## W2N (P63/mmc)
PET-MAD-S 1.6 (machine-learned potential) results
average volume per atom: 12 A^3/atom

## In2AgSrGe (I4mm, #107)
PET-MAD-S 1.6 (machine-learned potential) results
average volume per atom: 25 A^3/atom

## MgSn2HgTe4 (P2/m)
GGA-PBEsol results
average volume per atom: 29 A^3/atom

## NaSeO4 (P-1, #2)
MACE-MPA-0 (machine-learned potential) results
average volume per atom: 15 A^3/atom

## Ag2CuPSe4 (I-4)
r²SCAN results
average volume per atom: 23 A^3/atom

## RbBrF2 (P63/mmc, #194), -1% biaxial strain in the (0001) plane
revTPSS results
average volume per atom: 28 A^3/atom

## MgB2GeO6 (R-3, #148), +1.5% biaxial strain in the (11-20) plane
LDA results
average volume per atom: 9 A^3/atom

## Zr6GaSb (Pm-3)
r²SCAN results
average volume per atom: 22 A^3/atom

## 1T-HfSe2 (P-3m1)
LDA results
average volume per atom: 23 A^3/atom

## BiScS3 (P21/m, #11)
r²SCAN+rVV10+SOC results
average volume per atom: 25 A^3/atom

## MoN (P63/mmc, #194), -2.4% biaxial strain in the (10-10) plane
PET-OMAD-S (machine-learned potential) results
average volume per atom: 10 A^3/atom
observed: unstrained MoN (P63mc): volume = 10.01 Å³/atom (diffraction)

## NbTaBa3O8 (R3m, #160)
GGA-PBEsol results
average volume per atom: 17 A^3/atom

## ThCdNAs (R-3m), +0.75% uniaxial strain along [11-20]
r²SCAN+rVV10 results
average volume per atom: 21 A^3/atom

## ScSBr (C2/m, #12)
rVV10 results
average volume per atom: 28 A^3/atom

## Na2Mg2AsSb (P4mm)
N12 results
average volume per atom: 24 A^3/atom

## SrGeF6 (Fm-3m, #225), +2.4% biaxial strain in the (111) plane
GGA-PBEsol results
average volume per atom: 19 A^3/atom